We ran r2SCAN+rVV10 on α-caesium bifluoride and found that its theoretical band gap Eg is 7.2 eV.

When RbSmO2 (R-3m) is calculated with HSE06 (remark: 4f levels left out), the theoretical band gap Eg is 4.9 eV.

When ZrRhGa (Pnma) is calculated with PBEsol, the theoretical band gap Eg is 0.0 eV.

When strontium aluminum niobate (Sr2AlNbO6) (R-3m) is calculated with DD-r2SCANH with spin-orbit coupling, the theoretical band gap Eg is 4.3 eV.

We ran HSE06 on SrCCl (C2/m) and found that its theoretical band gap Eg is 5.1 eV.

Experiment gives CdMo6S8 (R-3) a band gap of 0 eV (Chevrel, a metal, no gap). When CdMo6S8 (R-3) is calculated with r²SCAN, the theoretical band gap Eg is 0.0 eV.

We ran an optimally tuned hybrid with spin-orbit coupling on NaLaTiO4 (P4/nmm) and found that its theoretical band gap Eg is 4.8 eV.

We ran HSE06 on Ga2Al2SeS5 (Pc) and found that its theoretical band gap Eg is 3.1 eV.

When Mg2PoTe (I-42d) is calculated with HSE06, the theoretical band gap Eg is 2.5 eV.

As measured, K2Zn3S4 (P2/c) has a band gap of 3.7 eV (powder, diffuse reflectance). We ran HSE06 on K2Zn3S4 (Ibam) and found that its theoretical band gap Eg is 3.8 eV.

When CaPbGe2Cl14 (P-31c) is calculated with HSE06, the theoretical band gap Eg is 3.0 eV.

When HgTeO2F4 (P-1) is calculated with HSE06, the theoretical band gap Eg is 4.0 eV.